HSE06 predicts that CsLiI2 in P4/nmm has a calculated band gap of 4.45 eV.
HSE06 gives UIrSn in P-62m a magnetic moment of 0.70 μB/atom.
HSE06 gives a neutral silicon vacancy (V_Si) (site 3 of 8) in ordered Si0.5Ge0.3125Sn0.1875 in #1 (32-atom simulation cell) a density of states within about 0.4 eV of the Fermi level of 0.139 states/eV per atom.
optB88-vdW gives iridium (Ir) a density of states within about 0.4 eV of the Fermi level of 0.933 states/eV per atom.
HSE06 predicts that iridium at the titanium position (Ir_Ti) in NiAs-type titanium monoselenide in #194 (1 of 18 replaced) (remark: doubtful: the cells may differ in a second way, such as a distortion that only some of them made, so their differences needn't come from the stated change) has a density of states within about 0.4 eV of the Fermi level of 0.470 states/eV per atom.
r2SCAN gives Sc3Zn2Ga in P-3m1 a formation energy of -0.53 eV/atom.
PBEsol predicts that phosphorus at the sulfur position (P_S) in Sc4S in #166 (1 of 7 replaced) has a density of states within about 0.4 eV of the Fermi level of 1.339 states/eV per atom.
WC predicts that SnAl5W2Hf4 in #10 (well-separated dopants) has a density of states within about 0.4 eV of the Fermi level of 0.630 states/eV per atom.
HSE06 gives InYBi2O6 in #7 (remark: doubtful: it includes the strain energy of another functional's geometry) an energy of mixing from BiInO3 and BiYO3 in the Pna21 structure of 5.421 meV/atom.
HSE06 predicts that a neutral Ni vacancy (site 2 of 3) in Ir3Ni5 in Cmmm (32-atom cell) has a density of states within about 0.4 eV of the Fermi level of 0.813 states/eV per atom.
PBEsol gives Ag4Zn4In3Ga in P3m1 a formation energy of 0.04 eV/atom.
PBEsol gives GaCuHf2(110) surface in #225 (slab thickness = 4.6 Å) a surface energy of 1.90 J/m2.
HSE06 gives germanium at the antimony position (Ge_Sb) (site 2 of 3) in AlGa3AsSb3 in #1 (1 of 12 replaced) a substitution energy of 1.02 eV.
vdW-DF-C09 gives zirconium at the iodine position (Zr_I) (site 2 of 4) in AuNaI4O12 in #1 (1 of 8 replaced) (remark: doubtful) a calculated widest gap near the Fermi level of 0.957 eV. Measurements on undoped AuNaI4O12 (P1) find a band gap of 2.6 eV.
MS1 gives ordered Sn0.5Ge0.4Si0.1 in #8 a density of states within about 0.4 eV of the Fermi level of 0.063 states/eV per atom.
r2SCAN+rVV10 gives Ni2PtB in #63 a formation energy of -0.24 eV/atom.
AM05 gives Ni6CdSrO8 in #200 a density of states within about 0.4 eV of the Fermi level of 0.512 states/eV per atom.
MS1 predicts that a (0001) surface slab of cobalt (Co) (thickness ~10 Å, Fe replacing the outermost Co atoms) has a density of states within about 0.2 eV of the Fermi level of 0.979 states/eV per atom, a spin polarisation near the Fermi level of -69.57 % and a largest spin moment on one atom of 2.710 μB.
r2SCAN+D3(BJ)-ATM gives fluorine at the oxygen position (F_O) in PdRb2O2 in #71 (1 of 14 replaced) a net spin moment of the cell of 1 μB and a largest spin moment on one atom of 0.597 μB.
rVV10 predicts that Rh substituting for Si in InSiTe3 in P-31m (1 in 6) (remark: doubtful) has a net spin moment of the cell of 0.338 μB and a largest spin moment on one atom of 0.106 μB.
HSE06 gives ordered Mg0.5Zn0.5Se in #31 a lattice constant a of 4.113 Å, a lattice constant b of 8.261 Å, a lattice constant c of 5.825 Å, a density of 4.155 g/cm³, a mean distance to the nearest neighbour of 2.494 Å and a shortest distance between two atoms of 2.472 Å.
HISS predicts that α-osmium tetraphosphide(010) surface (slab thickness = 4.7 Å) has an ionization potential of 5.98 eV.
r2SCAN predicts that a neutral iridium-on-aluminum antisite (Ir_Al) in AlIr7 in #225 (Al-rich environment, 32 atoms per supercell) has a formation energy of 2.30 eV.
HSE06 gives the (110) surface of PtAuAg2 in Pmm2 (4.6 Å film) a calculated band gap of 0.00 eV.